{"formula": "NiCs2H6", "sg": "Fm-3m, No. 225", "xc": "HSE06", "calculated band gap [eV]": 4.46}
{"formula": "MgKSb", "sg": "P4/nmm, No. 129", "xc": "G0W0 with spin-orbit coupling", "calculated band gap [eV]": 2.28}
{"formula": "AlGaIn2P4", "sg": "I-4, No. 82", "xc": "DD-RSH-CAM with spin-orbit coupling", "calculated band gap [eV]": 2.35, "experimental value": "Al0.25Ga0.25In0.5P (alloy, F-43m): band gap = 2.25 eV (disordered alloy, at direct-indirect crossover composition)"}
{"formula": "cinnabar (HgS)", "xc": "HSE06", "calculated band gap [eV]": 2.21, "experimental value": "band gap = 2.0 eV (red form)"}
{"formula": "PtTeSe", "sg": "P3m1", "xc": "rev-vdW-DF2", "calculated band gap [eV]": 0.00}
{"formula": "K4ZrTe3Se", "sg": "Pnma", "xc": "HSE06", "calculated band gap [eV]": 3.13}
{"formula": "2H-MoSeS", "xc": "HSE06", "calculated band gap [eV]": 1.43, "experimental value": "MoSeS (P3m1): optical gap = 1.78 eV (film, 1 layer, 0 K, photoluminescence of the neutral exciton)"}
{"formula": "MgNaP", "sg": "Pnma, No. 62", "xc": "HSE06", "calculated band gap [eV]": 2.53}
{"formula": "InKCl2F2", "sg": "Cmcm, No. 63", "xc": "r²SCAN", "calculated band gap [eV]": 4.04}
{"formula": "KAsH2", "sg": "C2", "case": "start: r²SCAN", "xc": "GW (G0W0@r²SCAN)", "calculated band gap [eV]": 4.19}
{"formula": "ScLiS2", "sg": "P-3m1, No. 164", "xc": "HSE06", "calculated band gap [eV]": 2.40}
{"formula": "SnKCsF4", "sg": "Pnma, No. 62", "xc": "r²SCAN+rVV10", "calculated band gap [eV]": 1.95}
{"formula": "TlAsTe2", "sg": "P2_1, No. 4", "xc": "HSE06", "calculated band gap [eV]": 0.47, "experimental value": "TlAsTe2 (amorphous): optical gap = 0.62 eV (300 K)"}
{"formula": "Ba2H3Br", "sg": "P-3m1, No. 164", "xc": "HSE06", "calculated band gap [eV]": 3.07}
{"formula": "LaBi3O4S2", "sg": "Amm2", "xc": "r²SCAN", "calculated band gap [eV]": 2.27}
{"formula": "Li5Sb4", "sg": "Immm", "xc": "r²SCAN+rVV10", "calculated band gap [eV]": 0.00}
{"formula": "TiCdNa2S4", "sg": "I-4, No. 82", "xc": "DD-r²SCANH with spin-orbit coupling", "calculated band gap [eV]": 3.67}
{"formula": "MoOCl4", "sg": "I4", "xc": "HSE06", "calculated band gap [eV]": 2.24}
{"formula": "PaLuO4", "sg": "P4/mmm, No. 123", "xc": "HSE06", "calculated band gap [eV]": 3.95}
{"formula": "In2ScNaCl6", "sg": "Fm-3m, No. 225", "xc": "r²SCAN+rVV10", "calculated band gap [eV]": 3.78}
{"formula": "VCdAgO4", "sg": "Cmcm, No. 63", "xc": "HSE06", "calculated band gap [eV]": 3.32}
{"formula": "Zr2HS3Br3", "sg": "Cm, No. 8", "xc": "DD-RSH-CAM with spin-orbit coupling", "calculated band gap [eV]": 3.84}
{"formula": "AgCdN3O6", "sg": "R3, No. 146", "xc": "GW (G0W0@r²SCAN)", "calculated band gap [eV]": 4.81}
{"formula": "defect chalcopyrite In2ZnTe4", "xc": "HSE06", "calculated band gap [eV]": 1.69, "experimental value": "band gap = 1.4 eV (indirect, photoconductivity)"}